Calculations on KAl2TaO6 in P4mm, tetragonal with DFT (PBE) yield a density of 5.212 g/cm³, a mean distance to the nearest neighbour of 2.001 Å, a lattice constant a of 3.884 Å, a lattice constant c of 7.814 Å and a mean distance from the Al site to its first shell of neighbours of 1.983 Å.
With B3LYP, we obtain for Hf2ZrSiO8 in I-4m2 a theoretical smallest direct gap of 6.249 eV.
With DFT (PBE), we obtain for LiPSe2 in P4/mmm, tetragonal a formation energy of -0.3 eV per atom.
With DFT (PBE), we obtain for cubic tin monotelluride a volume of 33 Å³ per atom. Measurements on it find a volume of 31.55 Å³/atom (diffraction).
Calculations on Hf2ZrTiO8 in Cmmm, orthorhombic with DFT (r2SCAN) yield a volume of 12 Å³ per atom.
Calculations on B6N5P in R3 with DFT (PBEsol) yield a bulk modulus of 317 GPa.
With PET-OMat-S (machine-learned potential), we obtain for GeBi2S2Te2 in Imm2 (remark: without LO-TO splitting) a highest zone-center phonon frequency of 297 cm⁻¹.
Calculations on TiZr2NbSi4 in Pmm2, orthorhombic with LAK (remark: doubtful: it includes the strain energy of another functional's geometry) yield a formation energy of -0.4 eV per atom.
With DFT (PBEsol), we obtain for TiFe2 in C2/m, monoclinic (remark: not the ground state) a net magnetic moment of 0.0 μB per atom.
With EAM (force field), we obtain for Co2NiCu2 in P3m1 (-0.75% uniaxial strain along [0001]) a volume of 11 Å³ per atom.
Calculations on B2 HfCo in Pm-3m (at 12 GPa) with DFT (PBE) (remark: not the ground state; doubtful) yield a net magnetic moment of 0.0 μB per atom.
With PET-MAD-S 1.6+D3(BJ) (machine-learned potential), we obtain for In3Ga2PAs4 in Imm2, orthorhombic (+4.5% shear deformation between [001] and [010]) an energy relative to the unstrained cell of 6.590 meV/atom and a shear stress of 1.895 GPa.
Calculations on HfZrS4 in P2/m, monoclinic (-1% biaxial strain parallel to (100)) with PBE0@PBE yield a theoretical smallest direct gap of 2.472 eV.
Calculations on WMoTe4 in P-6m2, hexagonal (-3% biaxial strain parallel to (0001)) with rev-vdW-DF2 yield a theoretical smallest direct gap of 0.941 eV.
Calculations on PbSnP2 in R3m, rhombohedral with PBE+D3(BJ) yield a mean electron effective mass of 0.39 electron masses.
With DFT (PBEsol), we obtain for LiAl in Fd-3m (on the lattice of LiIn) a theoretical band gap of 0.0 eV. As measured, unstrained LiAl (NaTl type, Fd-3m) has a band gap of 0 eV (metallic, no gap).
Calculations on La2TiGaO6 in P4/mmm, tetragonal (at 5 gigapascals) with SevenNet-0 (machine-learned potential) yield a volume of 12 Å³ per atom.
Calculations on AgTaS3 in R3c, rhombohedral with PET-OMAD-S+D3(BJ) (machine-learned potential) yield an elastic constant C44 of 22.97 GPa, a Poisson's ratio (Hill average) of 0.435, a longitudinal speed of sound in a polycrystal of 4.136 km/s, a transverse speed of sound in a polycrystal of 1.405 km/s and an elastic Debye temperature of 178.7 K.
Calculations on SiGe5N8 in Pm, monoclinic ((001) in-plane biaxial strain of +2.4%, no out-of-plane cell relaxation) with DFT (PBEsol) yield a mean electron effective mass of 0.25 electron masses.
With LAK, we obtain for In3AlAs4 in Pm a volume of 28 Å³ per atom.
With DFT (r2SCAN), we obtain for Pd2GeSi in P21 (remark: doubtful: it relaxed to a cell whose proportions differ from the given one's by over 8%) a formation energy of -0.3 eV per atom.
Calculations on MnMgCl2Br2 in C2/m, monoclinic with rVV10 yield a lowest optical phonon at the zone centre (negative if imaginary) of 78.26 cm⁻¹.
With DFT (PBE), we obtain for TiNbC2 in P4/mmm, tetragonal an elastic Debye temperature of 851.1 K.
Calculations on aluminium tantalate (AlTaO4) in Cmc2_1, orthorhombic with DFT (PBEsol) (remark: doubtful) yield a mean electron effective mass of 2.17 electron masses.
Calculations on NaTiNI in R3m, rhombohedral with DFT (PBE) yield a density of states within about 0.2 eV of the Fermi level of 0.392 states/eV per atom, a mean Fermi velocity of 1.874 10⁵ m/s, a spin polarisation near the Fermi level of 29.47 % and a largest spin moment on one atom of 0.760 μB.
With DFT (PBE), we obtain for Mg5ZnO6 in R3, rhombohedral a formation energy of -2.4 eV per atom.
With r2SCAN+D3(BJ), we obtain for InB3N4 in Imm2, orthorhombic (remark: doubtful: the gap is so narrow that the bands may be inverted) a hole mass (harmonic mean over directions) of 0.556 m_e.
With DFT (r2SCAN), we obtain for Hf8N5 in P-4m2, tetragonal a formation energy of -1.6 eV per atom.
With PET-OMAD-S (machine-learned potential), we obtain for Cu2NiSn in Amm2 (+0.75% uniaxial strain along [100]) a volume of 13 Å³ per atom. In the lab, unstrained Cu2NiSn (Fm-3m) shows a volume of 13.26 Å³/atom (diffraction).
With DFT (LDA), we obtain for PbBi2SnO6 in R3, rhombohedral a hole mass (harmonic mean over directions) of 1.314 m_e, a shear modulus (Hill average) of 16.06 GPa, a Young's modulus (Hill average) of 45.27 GPa, an elastic constant C11 of 169.8 GPa and an elastic constant C12 of 149.4 GPa.
Calculations on La5YO9 in P3m1 (+2.4% biaxial strain in the (0001) plane, other dimensions held) with DFT (PBE) yield a theoretical band gap of 3.7 eV.
With PBE+D3(BJ), we obtain for ScSb3Se4Te2 in R3m, rhombohedral (uniaxial strain ε = -2% along [0001]) a volume of 27 Å³ per atom.